First-principles data

- LaRh$_2$B$_2$O (space group I4/mmm, No. 139), +3% shear strain between [110] and [001]: HSE06 calculated band gap 0.0 eV
- LiCuSc$_2$S$_4$ (space group I$\bar{4}$2m, No. 121): HSE06 formation energy -1.6 eV per atom
- fcc Pt, +3% uniaxial strain along [001], other dimensions held: r²SCAN resistivity from phonons at 300 K (in the basal plane) 12.62 μΩ cm, resistivity from phonons at 300 K (along c) 12.39 μΩ cm, electron-phonon coupling constant λ 0.798, electrons' mean free path at 300 K 4.260 nm; vs measured: unstrained Pt (Fm-3m): resistivity = 10.5 μΩ cm (bulk), electron–phonon coupling constant = 0.6 (empirical, from tunnelling, Tc and specific heat); unstrained Pt (face-centered cubic, Fm-3m): resistivity = 10.6 μΩ cm
- Eu2O2Se (space group P-3m1), -3% uniaxial strain along [11-20]: r²SCAN density of states within about 0.2 eV of the Fermi level 0.870 states/eV per atom, spin polarisation near the Fermi level 92.06 %, largest spin moment on one atom 6.142 μB, energy relative to the unstrained cell 5.981 meV/atom, uniaxial stress, positive in tension -3.388 GPa
- AuPd$_2$In (space group P4/mmm, No. 123): PET-OMAD-S (machine-learned potential) elastic constant C44 74.85 GPa, Poisson's ratio (Hill average) 0.352, longitudinal speed of sound in a polycrystal 4.071 km/s, transverse speed of sound in a polycrystal 1.946 km/s, elastic Debye temperature 257.5 K
- Mg$_4$TiAg (space group P4/mmm, No. 123): PET-MAD-S 1.6 (machine-learned potential) shear modulus (Hill average) 23.77 GPa, Young's modulus (Hill average) 62.01 GPa, elastic constant C11 84.95 GPa, elastic constant C12 31.59 GPa, elastic constant C13 50.10 GPa, elastic constant C33 52.15 GPa
- Ga$_4$P$_2$AsSb (space group P3m1, No. 156), +1% uniaxial strain along [1-100]: SG4 energy relative to the unstrained cell 0.418 meV/atom, uniaxial stress, positive in tension 0.879 GPa
- LaCuGa2 (space group R-3m): AM05 density of states within about 0.2 eV of the Fermi level 0.528 states/eV per atom, mean Fermi velocity 4.822 10⁵ m/s
- TiMoCu (space group P4/nmm): PBEsol lowest optical phonon at the zone centre (negative if imaginary) 119.0 cm⁻¹, resistivity from phonons at 300 K (in the basal plane) 10.76 μΩ cm, resistivity from phonons at 300 K (along c) 18.54 μΩ cm, electron-phonon coupling constant λ 0.255, electrons' mean free path at 300 K 9.950 nm
- Sn$_4$SiGe$_3$ (space group R3m, No. 160): HSE06 volume 28 Å³ per atom
- 1T-TaTe2 (space group P-3m1): rVV10 density of states within about 0.2 eV of the Fermi level 0.652 states/eV per atom, mean Fermi velocity 4.724 10⁵ m/s
- MoCuFeAl (space group P4mm, No. 99): PBEsol volume 13 Å³ per atom
- IrAl$_3$ (space group Cmcm, No. 63): r²SCAN volume 15 Å³ per atom
- PdSe$_2$F (space group C222$_1$, No. 20), +2% uniaxial strain along [100]: r2SCAN+rVV10 density of states within about 0.2 eV of the Fermi level 0.484 states/eV per atom, energy relative to the unstrained cell 0.885 meV/atom, uniaxial stress, positive in tension 0.781 GPa
- CaScNi$_2$Al$_4$ (space group Amm2, No. 38): PBEsol elastic Debye temperature 485.9 K
- ZrPtZn (space group Cmcm): rMS-RPBEl formation energy -0.9 eV per atom
- Al$_2$Sn$_2$Si$_2$O$_{11}$ (space group P$\bar{1}$, No. 2): HSE06+D3(BJ) (remark: doubtful: the cell and its end members may not have kept one structure) energy of mixing from Al2Si4O11 and Al2Sn4O11 in the P-1 structure 141.2 meV/atom
- InS (space group Pnnm, No. 58), +1% biaxial strain in the (001) plane: r2SCAN+D3(BJ) static dielectric constant 15
- GeSi7 (space group P-4m2): MGGAC calculated smallest direct gap 1.325 eV
- Sr$_2$Ru$_4$Si$_2$AsP (space group Amm2, No. 38): r2SCAN+D3(BJ) density of states within about 0.2 eV of the Fermi level 0.448 states/eV per atom
- AlNi (space group R$\bar{3}$m, No. 166): r2SCAN+rVV10 density of states within about 0.2 eV of the Fermi level 0.389 states/eV per atom, mean Fermi velocity 6.460 10⁵ m/s
- wurtzite InAs (space group P63mc), +1% uniaxial strain along [11-20]: LDA (remark: without LO-TO splitting) highest zone-center phonon 219 cm⁻¹; vs measured: InAs (P63mc): highest zone-centre phonon = 217.2 cm⁻¹ (nanostructure, 78 K, Raman scattering)
- LiRh2Sn (space group Fm-3m): HSE06 (remark: without LO-TO splitting) highest zone-center phonon 405 cm⁻¹
- Nb2Ru (space group P4/mmm): r²SCAN lowest optical phonon at the zone centre (negative if imaginary) 77.10 cm⁻¹